Relaxed structures from a DFT study of InSb (F-43m) with C on 6.25% of the Sb sites (9.0×10²⁰ cm⁻³); periodic array of neutral dopants, at the undoped r2SCAN+rVV10 lattice

They can include metastable forms, forms that only their symmetry keeps from distorting, and reference structures, such as a clean host or a free molecule. Many lattices were held, and may come from another functional.

A doped cell (In16CSb15), relaxed in r2SCAN on the undoped crystal's lattice:
{"group": "I-43m", "cell": {"a": 13.041}, "sites": [["C", "2a", 0, 0, 0], ["In", "8c", 0.1002, 0.1002, 0.8998], ["In", "24g", 0.126, 0.3718, 0.6282], ["Sb", "6b", 0, 0, 0.5], ["Sb", "24g", 0.0024, 0.243, 0.757]]}
